formula, space group, system, method, volume [A^3/atom], measured
cubic caesium lead fluoride, -, -, PET-OMAD-S (machine-learned potential), 22.3, volume 22.12 Å³/atom (diffraction)
InN, F-43m, -, PBE, 16.3, InN (P63mc): volume 15.39 Å³/atom (diffraction)
Al4NiPtRu2, R-3m, -, PBE, 13.4, -
lead zirconate titanate 50/50, Amm2, +2.25% isotropic strain within the (001) plane, SevenNet-0 (machine-learned potential), 14.4, -
bcc gold, -, -, rSCAN, 17.8, Au (Fm-3m): volume 16.96 Å³/atom (diffraction)
ordered W0.8Mo0.2N, P-6m2, under uniaxial strain of +1% in the [0001] direction, r2SCAN, 10.3, -
Zn3HgS2Te2, P3m1, -1.5% isotropic strain within the (0001) plane, PBEsol, 24.4, -
SnHf3O8, I-42m, -, rVV10+U, 11.7, -
AlGa3As3Sb, P3m1, -, SCAN, 24.3, -
MoZrN2, P-6m2, -, PBEsol, 12.6, -
Mn6ZrGe6, P6/mmm, -, PBE, 14.2, volume 14.27 Å³/atom (diffraction)
Rb4PF, P-6m2, -, PBE+D3(BJ), 32.7, -
ordered In0.5Al0.5N, P-4m2, -, PBE, 13.1, -
In3NPAs, Cm, -, PBEsol, 22.6, -
simple cubic elemental bismuth, -, -, PBE, 35.5, Bi (R-3m): volume 35.39 Å³/atom (diffraction)
Ni2InSb, P-6m2, -, SevenNet-0 (machine-learned potential), 17.4, -